At the MACE-MPA-0 (machine-learned potential) level, triclinic Co₂NiIr₂Al₅ (P1̄, no. 2) (P-1 order) shows a heat of formation of -0.74 eV per atom.

At the PBEsol level, CrBiS2 (C2/m) (remark: doubtful: it relaxed to a cell whose proportions differ from the given one's by over 8%) shows a DOS near EF (about ±0.4 eV) of 0.242 states/eV per atom, a max. Γ phonon freq. (computed cell) of 337.6 cm-1 and a highest spin magnetic moment among all atomic sites of 2.673 Bohr magnetons.

According to r²SCAN, rutile GeO2 (P42/mnm) has a theoretical minimum vertical band gap of 2.402 eV. Measurements on GeO2 (P42/mnm) find a band gap of 4.68 eV (rutile, 10 K, optical absorption).

According to PBEsol, monoclinic Mg₆Te₅Se (C2/m, no. 12) has a bulk modulus of 52 GPa.